Simulation summary

Task: estimate the DFT (PBEsol) result for rhombohedral Cs2AuBr (space group R-3m, #166).
Answer: static dielectric constant κ 6.2

Q: What does HISS give for Cu2Zn3 (space group R-3m)?
A: The DOS within ~0.2 eV of EF is 0.171 states/eV per atom.

Task: estimate the WC result for cubic gallium orthoniobate (space group F-43m, #216).
Answer: heat of formation -2.23 eV atom⁻¹

Task: estimate the HSE06 hybrid DFT result for RbSnH2 (space group C2) (remark: doubtful).
Answer: harmonic average of the effective mass of holes over crystal directions 1.345 m₀

Q: What does HSE06 hybrid DFT give for YTi2AlC (space group P4/mmm) (remark: doubtful: it includes the strain energy of another functional's geometry)?
A: The heat of formation is -0.47 eV atom⁻¹.

Task: estimate the DFT (PBEsol) result for tetragonal CuRh3 (space group P4/mmm, #123).
Answer: softest optical mode frequency at q = 0 (negative if unstable) 135.3 cm⁻¹, phonon-limited in-plane resistivity ρab at 300 K 5.568 μΩ-cm, 300 K lattice-scattering resistivity along c 6.972 μΩ-cm, λep 0.208 and mean free path of electrons at 300 K 11.14 nm

Task: estimate the DFT (PBEsol) result for B3P2Sb (space group Imm2).
Answer: calculated Eg^dir 0.700 eV

Task: estimate the DFT-LDA result for cubic Mg6Al2N (space group Fm-3m, #225).
Answer: softest optical mode frequency at q = 0 (negative if unstable) 113.3 cm⁻¹

Task: estimate the r2SCAN meta-GGA result for tetragonal HfZrSc2Ga4Sb4 (space group I4mm, #107).
Answer: DOS within ~0.4 eV of EF 0.475 states/eV per atom, max. Γ phonon freq. (computed cell) 251.8 cm⁻¹ and E_mix (ref. HfSc3Ga4Sb4 and HfZr3Ga4Sb4, both I4mm) 17.01 meV/atom

Task: estimate the DFT (PBEsol) result for rhombohedral Co4AsP3SeS3 (space group R3, #146).
Answer: calculated energy band gap 0.97 eV

Q: What does r2SCAN+D3(BJ) give for hexagonal WHfMo2S8 (space group P-6m2, #187)?
A: The lattice parameter along the a axis is 3.255 Å, the c is 24.66 Å, the density is 5.950 g/cm^3 and the average nearest-neighbor distance is 2.438 Å.

Q: What does HISS+SOC give for monoclinic Si6CSn3Ge2 (space group C2, #5)?
A: The E_mix (ref. Si6CGe5 and Si6CSn5, both C2) is 58.13 meV/atom.

Q: What does r2SCAN meta-GGA give for triclinic Au2HPS4 (space group P1, #1) ((001)-plane biaxial strain: +1%)?
A: The elastic strain energy is 0.192 meV/atom and the direction-averaged in-plane stress σip (positive for tension) is 0.127 GPa.

Q: What does LAK give for cubic Lu3InS (space group Pm-3m, #221)?
A: The DOS within ~0.2 eV of EF is 0.483 states/eV per atom.

Task: estimate the rev-vdW-DF2 result for Sc2Al3AgSe8 (space group Imm2).
Answer: E_mix (ref. Sc5AgSe8 and Al5AgSe8, both F-43m) 12.50 meV/atom

Q: What does r2SCAN meta-GGA give for Ti2Ni3Pd3 (space group C222)?
A: The density is 9.260 g/cm^3, the average nearest-neighbor distance is 2.593 Å, the lattice parameter along the a axis is 5.327 Å, the lattice constant b is 7.466 Å, the c is 5.331 Å and the average bond length from Pd to its 12 closest atoms is 2.663 Å.

Q: What does HSEsol give for cubic MoNi2 (space group Fd-3m, #227) (remark: doubtful: a missing or small moment may come from starting with too little spin, or none)?
A: The softest optical mode frequency at q = 0 (negative if unstable) is 148.6 cm⁻¹.

Task: estimate the MACE-MPA-0 (machine-learned potential) result for tetragonal LaIrGa5 (space group P4/mmm, #123).
Answer: softest optical mode frequency at q = 0 (negative if unstable) 65.33 cm⁻¹

Q: What does HSE06 hybrid DFT give for hexagonal NaBrF2 (space group P63/mmc, #194) (under uniaxial strain of -1.5% in the [0001] direction)?
A: The calculated energy band gap is 3.28 eV.

Task: estimate the HSE06 hybrid DFT result for monoclinic KGaBr3 (space group C2/m, #12) (in the RbGaBr3 lattice).
Answer: calculated energy band gap 4.14 eV

Task: estimate the DFT (PBEsol) result for ZnAlSbTe (space group R3m).
Answer: heat of formation -0.25 eV atom⁻¹

Task: estimate the HLE16 result for tetragonal Ag2TlPO4 (space group I-42m, #121).
Answer: average electronic part of the relative permittivity 3.192 and isotropically averaged refractive index n(λ → ∞) 1.787

Q: What does DFT-LDA give for cubic ReFe2In (space group Fm-3m, #225) (in the MnFe2In lattice)?
A: The DOS within ~0.2 eV of EF is 1.050 states/eV per atom, the mean magnitude of the group velocity on the Fermi surface is 2.046 10⁵ m/s, the spin polarization near the Fermi level is 66.54 % and the largest atomic spin magnetic moment is 0.841 Bohr magnetons.

Task: estimate the r2SCAN meta-GGA result for cubic YTiPdCu (space group F-43m, #216).
Answer: atomic volume 18.3 Å³ per atom

Q: What does DFT-LDA give for stannite-type copper zinc tin selenide ((110)-plane biaxial strain: +2%) (remark: without LO-TO splitting)?
A: The top zone-centre optical mode is 223 cm⁻¹.
Experimentally, unstrained Cu2ZnSnSe4 (I-4) has a highest zone-centre phonon of 236 cm⁻¹ (powder, Raman).

Q: What does DFT (PBEsol) give for SrSnSb2O8 (space group C2/m)?
A: The softest optical mode frequency at q = 0 (negative if unstable) is -52.14 cm⁻¹, the average electronic part of the relative permittivity is 3.951 and the isotropically averaged refractive index n(λ → ∞) is 1.988.

Task: estimate the HSE06 hybrid DFT result for trigonal dititanium nitride (space group P-3m1, #164) (in the Hf2N lattice) (remark: doubtful: a control may not isolate what it is meant to, or may not be quite as described).
Answer: DOS within ~0.2 eV of EF 0.558 states/eV per atom

Q: What does HSE06 hybrid DFT give for tetragonal Mg2BeHgTe4 (space group P-42m, #111)?
A: The atomic volume is 30.9 Å³ per atom.

Q: What does r2SCAN meta-GGA give for hexagonal strontium digallide (space group P6/mmm, #191)?
A: The phonon-limited in-plane resistivity ρab at 300 K is 22.73 μΩ-cm, the 300 K lattice-scattering resistivity along c is 55.56 μΩ-cm, the λep is 0.353 and the mean free path of electrons at 300 K is 8.123 nm.

Task: estimate the r2SCAN meta-GGA result for InAlAsSb (space group R3m) (remark: without LO-TO splitting).
Answer: top zone-centre optical mode 331 cm⁻¹

Task: estimate the optB88-vdW result for rhombohedral AlGeP (space group R3m, #160) (remark: doubtful: it includes the strain energy of another functional's geometry).
Answer: heat of formation -0.43 eV atom⁻¹

Task: estimate the PET-OMAD-S (machine-learned potential) result for orthorhombic CaCdCu4O6 (space group Pmm2, #25) ((100)-plane biaxial strain: -3%).
Answer: atomic volume 11.4 Å³ per atom